Simulation summary

Q: What does PBEsol, harmonic give for LuPO4 (Cmcm, #63)?
A: The lowest non-acoustic phonon frequency at Γ using the PBEsol functional (negative values denote imaginary modes) is 54 1/cm, the GGA-PBEsol frequency of the top Gamma-point phonon excluding the LO shift is 1072 1/cm, the lowest phonon frequency at cell-doubling q-points (PBEsol, negative if imaginary) is 41 1/cm, the PBEsol minimum phonon frequency ω_min (negative if imaginary, otherwise set to 0) is 0 1/cm, the PBEsol highest phonon frequency ω_max is 1163 1/cm and the centroid of the PBEsol phonon density of states is 465 1/cm.
As measured, LuPO4 (I41/amd) has a highest zone-centre phonon of 1069 cm⁻¹ (single crystal, polarized micro-Raman at room temperature).

Task: estimate the PBEsol, harmonic result for rock salt NaF (Fm-3m, #225).
Answer: lowest non-acoustic phonon frequency at Γ using the PBEsol functional (negative values denote imaginary modes) 240 1/cm, GGA-PBEsol frequency of the top Gamma-point phonon excluding the LO shift 240 1/cm, lowest phonon frequency at cell-doubling q-points (PBEsol, negative if imaginary) 141 1/cm, PBEsol minimum phonon frequency ω_min (negative if imaginary, otherwise set to 0) 0 1/cm, PBEsol highest phonon frequency ω_max 401 1/cm and centroid of the PBEsol phonon density of states 218 1/cm
When it is measured, the highest zone-centre phonon is 250.5 cm⁻¹.

Task: estimate the PBEsol, harmonic result for IrZn (P-6m2, #187) (element: Zn).
Answer: lowest non-acoustic phonon frequency at Γ using the PBEsol functional (negative values denote imaginary modes) 125 1/cm, GGA-PBEsol frequency of the top Gamma-point phonon excluding the LO shift 257 1/cm, lowest phonon frequency at cell-doubling q-points (PBEsol, negative if imaginary) 69 1/cm, PBEsol minimum phonon frequency ω_min (negative if imaginary, otherwise set to 0) 0 1/cm, PBEsol highest phonon frequency ω_max 257 1/cm and centroid of the PBEsol phonon density of states 149 1/cm

Q: What does PBEsol, harmonic give for alpha-Cr2O3?
A: The lowest non-acoustic phonon frequency at Γ using the PBEsol functional (negative values denote imaginary modes) is 234 1/cm, the GGA-PBEsol frequency of the top Gamma-point phonon excluding the LO shift is 643 1/cm, the lowest phonon frequency at cell-doubling q-points (PBEsol, negative if imaginary) is 121 1/cm, the PBEsol minimum phonon frequency ω_min (negative if imaginary, otherwise set to 0) is 0 1/cm, the PBEsol highest phonon frequency ω_max is 667 1/cm and the centroid of the PBEsol phonon density of states is 406 1/cm.

Task: estimate the PBEsol, harmonic result for SrIrN (P4_2/mmc, #131).
Answer: lowest non-acoustic phonon frequency at Γ using the PBEsol functional (negative values denote imaginary modes) 64 1/cm, GGA-PBEsol frequency of the top Gamma-point phonon excluding the LO shift 855 1/cm, lowest phonon frequency at cell-doubling q-points (PBEsol, negative if imaginary) 37 1/cm, PBEsol minimum phonon frequency ω_min (negative if imaginary, otherwise set to 0) 0 1/cm, PBEsol highest phonon frequency ω_max 919 1/cm and centroid of the PBEsol phonon density of states 274 1/cm

Q: What does PBEsol, harmonic give for Mg2ZnIn (Fm-3m, #225)?
A: The lowest non-acoustic phonon frequency at Γ using the PBEsol functional (negative values denote imaginary modes) is 83 1/cm, the GGA-PBEsol frequency of the top Gamma-point phonon excluding the LO shift is 194 1/cm, the lowest phonon frequency at cell-doubling q-points (PBEsol, negative if imaginary) is -40 1/cm, the largest imaginary phonon frequency (PBEsol, given as negative, 0 if none) is -40 1/cm and the PBEsol highest phonon frequency ω_max is 230 1/cm.

Q: What does PBEsol, harmonic give for L21 MgNi2Sb (element: Sb)?
A: The lowest non-acoustic phonon frequency at Γ using the PBEsol functional (negative values denote imaginary modes) is 109 1/cm, the GGA-PBEsol frequency of the top Gamma-point phonon excluding the LO shift is 284 1/cm, the lowest phonon frequency at cell-doubling q-points (PBEsol, negative if imaginary) is 45 1/cm, the PBEsol minimum phonon frequency ω_min (negative if imaginary, otherwise set to 0) is 0 1/cm, the PBEsol highest phonon frequency ω_max is 292 1/cm and the centroid of the PBEsol phonon density of states is 159 1/cm.

Q: What does PBEsol, harmonic give for ZnSnAs2 (P-4m2, #115) (element: Sn)?
A: The lowest non-acoustic phonon frequency at Γ using the PBEsol functional (negative values denote imaginary modes) is 57 1/cm, the GGA-PBEsol frequency of the top Gamma-point phonon excluding the LO shift is 237 1/cm, the lowest phonon frequency at cell-doubling q-points (PBEsol, negative if imaginary) is 44 1/cm, the PBEsol minimum phonon frequency ω_min (negative if imaginary, otherwise set to 0) is 0 1/cm, the PBEsol highest phonon frequency ω_max is 244 1/cm and the centroid of the PBEsol phonon density of states is 154 1/cm.

Task: estimate the PBEsol, harmonic result for La3Ru (Pnma, #62).
Answer: lowest non-acoustic phonon frequency at Γ using the PBEsol functional (negative values denote imaginary modes) 12 1/cm, GGA-PBEsol frequency of the top Gamma-point phonon excluding the LO shift 135 1/cm, lowest phonon frequency at cell-doubling q-points (PBEsol, negative if imaginary) 22 1/cm, PBEsol minimum phonon frequency ω_min (negative if imaginary, otherwise set to 0) 0 1/cm, PBEsol highest phonon frequency ω_max 139 1/cm and centroid of the PBEsol phonon density of states 73 1/cm

Task: estimate the PBEsol, harmonic result for MnP-type PtSi.
Answer: lowest non-acoustic phonon frequency at Γ using the PBEsol functional (negative values denote imaginary modes) -3 1/cm, GGA-PBEsol frequency of the top Gamma-point phonon excluding the LO shift 408 1/cm, lowest phonon frequency at cell-doubling q-points (PBEsol, negative if imaginary) 35 1/cm and PBEsol highest phonon frequency ω_max 417 1/cm

Q: What does PBEsol, harmonic give for cubic perovskite CaNiH3?
A: The lowest non-acoustic phonon frequency at Γ using the PBEsol functional (negative values denote imaginary modes) is 199 1/cm, the GGA-PBEsol frequency of the top Gamma-point phonon excluding the LO shift is 1199 1/cm, the lowest phonon frequency at cell-doubling q-points (PBEsol, negative if imaginary) is 136 1/cm, the PBEsol minimum phonon frequency ω_min (negative if imaginary, otherwise set to 0) is 0 1/cm, the PBEsol highest phonon frequency ω_max is 1306 1/cm and the centroid of the PBEsol phonon density of states is 647 1/cm.

Q: What does PBEsol, harmonic give for LaRuSi3 (I4mm)?
A: The lowest non-acoustic phonon frequency at Γ using the PBEsol functional (negative values denote imaginary modes) is 139 1/cm, the GGA-PBEsol frequency of the top Gamma-point phonon excluding the LO shift is 392 1/cm, the lowest phonon frequency at cell-doubling q-points (PBEsol, negative if imaginary) is 94 1/cm, the PBEsol minimum phonon frequency ω_min (negative if imaginary, otherwise set to 0) is 0 1/cm, the PBEsol highest phonon frequency ω_max is 410 1/cm and the centroid of the PBEsol phonon density of states is 222 1/cm.

Q: What does PBEsol, harmonic give for BaLaGaO4 (I4mm, #107)?
A: The lowest non-acoustic phonon frequency at Γ using the PBEsol functional (negative values denote imaginary modes) is 76 1/cm, the GGA-PBEsol frequency of the top Gamma-point phonon excluding the LO shift is 585 1/cm, the lowest phonon frequency at cell-doubling q-points (PBEsol, negative if imaginary) is -65 1/cm, the PBEsol minimum phonon frequency ω_min (negative if imaginary, otherwise set to 0) is -65 1/cm and the PBEsol highest phonon frequency ω_max is 687 1/cm.

Task: estimate the PBEsol, harmonic result for Zr2CuH (I-4m2, #119).
Answer: lowest non-acoustic phonon frequency at Γ using the PBEsol functional (negative values denote imaginary modes) 119 1/cm, GGA-PBEsol frequency of the top Gamma-point phonon excluding the LO shift 1247 1/cm, lowest phonon frequency at cell-doubling q-points (PBEsol, negative if imaginary) -39 1/cm, PBEsol minimum phonon frequency ω_min (negative if imaginary, otherwise set to 0) -39 1/cm and PBEsol highest phonon frequency ω_max 1256 1/cm

Q: What does PBEsol, harmonic give for Li4Ag2Te3 (P-3m1, #164) (element: Ag)?
A: The lowest non-acoustic phonon frequency at Γ using the PBEsol functional (negative values denote imaginary modes) is 5 1/cm, the GGA-PBEsol frequency of the top Gamma-point phonon excluding the LO shift is 338 1/cm, the lowest phonon frequency at cell-doubling q-points (PBEsol, negative if imaginary) is -11 1/cm, the PBEsol minimum phonon frequency ω_min (negative if imaginary, otherwise set to 0) is -11 1/cm and the PBEsol highest phonon frequency ω_max is 373 1/cm.

Q: What does PBEsol, harmonic give for NdInS2 (Fd-3m, #227)?
A: The lowest non-acoustic phonon frequency at Γ using the PBEsol functional (negative values denote imaginary modes) is 20 1/cm, the GGA-PBEsol frequency of the top Gamma-point phonon excluding the LO shift is 246 1/cm, the lowest phonon frequency at cell-doubling q-points (PBEsol, negative if imaginary) is 23 1/cm, the PBEsol minimum phonon frequency ω_min (negative if imaginary, otherwise set to 0) is 0 1/cm, the PBEsol highest phonon frequency ω_max is 259 1/cm and the centroid of the PBEsol phonon density of states is 132 1/cm.

Task: estimate the PBEsol, harmonic result for LaAlGe (I41md) (element: Ge).
Answer: lowest non-acoustic phonon frequency at Γ using the PBEsol functional (negative values denote imaginary modes) 73 1/cm, GGA-PBEsol frequency of the top Gamma-point phonon excluding the LO shift 360 1/cm, lowest phonon frequency at cell-doubling q-points (PBEsol, negative if imaginary) 63 1/cm, PBEsol minimum phonon frequency ω_min (negative if imaginary, otherwise set to 0) 0 1/cm, PBEsol highest phonon frequency ω_max 360 1/cm and centroid of the PBEsol phonon density of states 174 1/cm
Measurements on it find a highest zone-centre phonon of 353 cm⁻¹ (body-centred tetragonal, single crystal, 300 K, polarised Raman).

Task: estimate the PBEsol, harmonic result for CaB2O4 (C2, #5).
Answer: lowest non-acoustic phonon frequency at Γ using the PBEsol functional (negative values denote imaginary modes) 138 1/cm, GGA-PBEsol frequency of the top Gamma-point phonon excluding the LO shift 1471 1/cm, lowest phonon frequency at cell-doubling q-points (PBEsol, negative if imaginary) 72 1/cm, PBEsol highest phonon frequency ω_max 1575 1/cm, centroid of the PBEsol phonon density of states 576 1/cm and ratio of upper to lower edge frequency of the lowest phonon band gap (PBEsol, 1 if no gap) 1.1

Q: What does PBEsol, harmonic give for Sc3CdO (Pm-3m, #221) (element: Cd)?
A: The lowest non-acoustic phonon frequency at Γ using the PBEsol functional (negative values denote imaginary modes) is 144 1/cm, the GGA-PBEsol frequency of the top Gamma-point phonon excluding the LO shift is 466 1/cm, the lowest phonon frequency at cell-doubling q-points (PBEsol, negative if imaginary) is 89 1/cm, the PBEsol minimum phonon frequency ω_min (negative if imaginary, otherwise set to 0) is 0 1/cm, the PBEsol highest phonon frequency ω_max is 466 1/cm and the centroid of the PBEsol phonon density of states is 232 1/cm.

Q: What does PBEsol, harmonic give for Ta2N3 (P-4m2) (element: N, at: M)?
A: The lowest non-acoustic phonon frequency at Γ using the PBEsol functional (negative values denote imaginary modes) is 129 1/cm, the GGA-PBEsol frequency of the top Gamma-point phonon excluding the LO shift is 786 1/cm, the lowest phonon frequency at cell-doubling q-points (PBEsol, negative if imaginary) is 80 1/cm, the PBEsol minimum phonon frequency ω_min (negative if imaginary, otherwise set to 0) is 0 1/cm, the PBEsol highest phonon frequency ω_max is 809 1/cm and the centroid of the PBEsol phonon density of states is 418 1/cm.

Q: What does PBEsol, harmonic give for NaCo(CO3)2 (R-3, #148)?
A: The lowest non-acoustic phonon frequency at Γ using the PBEsol functional (negative values denote imaginary modes) is 180 1/cm, the GGA-PBEsol frequency of the top Gamma-point phonon excluding the LO shift is 1416 1/cm, the lowest phonon frequency at cell-doubling q-points (PBEsol, negative if imaginary) is 63 1/cm, the PBEsol minimum phonon frequency ω_min (negative if imaginary, otherwise set to 0) is 0 1/cm, the PBEsol highest phonon frequency ω_max is 1471 1/cm and the centroid of the PBEsol phonon density of states is 579 1/cm.

Q: What does PBEsol, harmonic give for CaMg4Ge3 (P4/mmm, #123) (element: Ca)?
A: The lowest non-acoustic phonon frequency at Γ using the PBEsol functional (negative values denote imaginary modes) is 44 1/cm, the GGA-PBEsol frequency of the top Gamma-point phonon excluding the LO shift is 290 1/cm, the lowest phonon frequency at cell-doubling q-points (PBEsol, negative if imaginary) is 19 1/cm, the PBEsol minimum phonon frequency ω_min (negative if imaginary, otherwise set to 0) is 0 1/cm, the PBEsol highest phonon frequency ω_max is 307 1/cm and the centroid of the PBEsol phonon density of states is 174 1/cm.

Q: What does PBEsol, harmonic give for LaTh4Ni4 (Immm, #71) (element: La)?
A: The lowest non-acoustic phonon frequency at Γ using the PBEsol functional (negative values denote imaginary modes) is 27 1/cm, the GGA-PBEsol frequency of the top Gamma-point phonon excluding the LO shift is 179 1/cm and the PBEsol highest phonon frequency ω_max is 188 1/cm.

Task: estimate the PBEsol, harmonic result for CsCuSe (Cmcm, #63) (element: Cu).
Answer: lowest non-acoustic phonon frequency at Γ using the PBEsol functional (negative values denote imaginary modes) 22 1/cm, GGA-PBEsol frequency of the top Gamma-point phonon excluding the LO shift 339 1/cm, lowest phonon frequency at cell-doubling q-points (PBEsol, negative if imaginary) 13 1/cm, PBEsol minimum phonon frequency ω_min (negative if imaginary, otherwise set to 0) 0 1/cm, PBEsol highest phonon frequency ω_max 344 1/cm and centroid of the PBEsol phonon density of states 106 1/cm

Task: estimate the PBEsol, harmonic result for rhombohedral BaTiO3 (R3m).
Answer: lowest non-acoustic phonon frequency at Γ using the PBEsol functional (negative values denote imaginary modes) 164 1/cm, GGA-PBEsol frequency of the top Gamma-point phonon excluding the LO shift 517 1/cm, lowest phonon frequency at cell-doubling q-points (PBEsol, negative if imaginary) 101 1/cm, PBEsol minimum phonon frequency ω_min (negative if imaginary, otherwise set to 0) 0 1/cm, PBEsol highest phonon frequency ω_max 769 1/cm and centroid of the PBEsol phonon density of states 312 1/cm
When BaTiO3 (R3m) is measured, the highest zone-centre phonon is 522 cm⁻¹ (single crystal, Raman scattering).

Task: estimate the PBEsol, harmonic result for Tm4RuHg2Tl (P4/mmm, #123) (element: Ru).
Answer: lowest non-acoustic phonon frequency at Γ using the PBEsol functional (negative values denote imaginary modes) -12 1/cm, GGA-PBEsol frequency of the top Gamma-point phonon excluding the LO shift 144 1/cm, lowest phonon frequency at cell-doubling q-points (PBEsol, negative if imaginary) 11 1/cm, PBEsol minimum phonon frequency ω_min (negative if imaginary, otherwise set to 0) -12 1/cm and PBEsol highest phonon frequency ω_max 156 1/cm

Q: What does PBEsol, harmonic give for LiVWO6 (R3, #146)?
A: The lowest non-acoustic phonon frequency at Γ using the PBEsol functional (negative values denote imaginary modes) is 122 1/cm, the GGA-PBEsol frequency of the top Gamma-point phonon excluding the LO shift is 961 1/cm, the lowest phonon frequency at cell-doubling q-points (PBEsol, negative if imaginary) is 84 1/cm, the PBEsol minimum phonon frequency ω_min (negative if imaginary, otherwise set to 0) is 0 1/cm, the PBEsol highest phonon frequency ω_max is 963 1/cm and the centroid of the PBEsol phonon density of states is 397 1/cm.

Q: What does PBEsol, harmonic give for YCoAl5 (P4/mmm, #123) (element: Al)?
A: The lowest non-acoustic phonon frequency at Γ using the PBEsol functional (negative values denote imaginary modes) is 160 1/cm, the GGA-PBEsol frequency of the top Gamma-point phonon excluding the LO shift is 388 1/cm, the lowest phonon frequency at cell-doubling q-points (PBEsol, negative if imaginary) is 59 1/cm, the PBEsol minimum phonon frequency ω_min (negative if imaginary, otherwise set to 0) is 0 1/cm, the PBEsol highest phonon frequency ω_max is 388 1/cm and the centroid of the PBEsol phonon density of states is 238 1/cm.

Task: estimate the PBEsol, harmonic result for W5SiB2 (I4/mcm, #140).
Answer: lowest non-acoustic phonon frequency at Γ using the PBEsol functional (negative values denote imaginary modes) 101 1/cm, GGA-PBEsol frequency of the top Gamma-point phonon excluding the LO shift 613 1/cm, lowest phonon frequency at cell-doubling q-points (PBEsol, negative if imaginary) 73 1/cm, PBEsol minimum phonon frequency ω_min (negative if imaginary, otherwise set to 0) 0 1/cm, PBEsol highest phonon frequency ω_max 613 1/cm and centroid of the PBEsol phonon density of states 272 1/cm

Q: What does PBEsol, harmonic give for Mn2NH (P4/mmm)?
A: The lowest non-acoustic phonon frequency at Γ using the PBEsol functional (negative values denote imaginary modes) is 172 1/cm, the GGA-PBEsol frequency of the top Gamma-point phonon excluding the LO shift is 899 1/cm, the lowest phonon frequency at cell-doubling q-points (PBEsol, negative if imaginary) is 108 1/cm, the PBEsol minimum phonon frequency ω_min (negative if imaginary, otherwise set to 0) is 0 1/cm, the PBEsol highest phonon frequency ω_max is 923 1/cm and the centroid of the PBEsol phonon density of states is 433 1/cm.

Q: What does PBEsol, harmonic give for BaAl2F8 (C2/m, #12)?
A: The lowest non-acoustic phonon frequency at Γ using the PBEsol functional (negative values denote imaginary modes) is -23 1/cm, the GGA-PBEsol frequency of the top Gamma-point phonon excluding the LO shift is 655 1/cm, the lowest phonon frequency at cell-doubling q-points (PBEsol, negative if imaginary) is -34 1/cm, the PBEsol minimum phonon frequency ω_min (negative if imaginary, otherwise set to 0) is -34 1/cm and the PBEsol highest phonon frequency ω_max is 757 1/cm.

Q: What does PBEsol, harmonic give for LiPd2Pb (Fm-3m)?
A: The lowest non-acoustic phonon frequency at Γ using the PBEsol functional (negative values denote imaginary modes) is 104 1/cm, the GGA-PBEsol frequency of the top Gamma-point phonon excluding the LO shift is 324 1/cm, the lowest phonon frequency at cell-doubling q-points (PBEsol, negative if imaginary) is 19 1/cm, the PBEsol minimum phonon frequency ω_min (negative if imaginary, otherwise set to 0) is -24 1/cm and the PBEsol highest phonon frequency ω_max is 325 1/cm.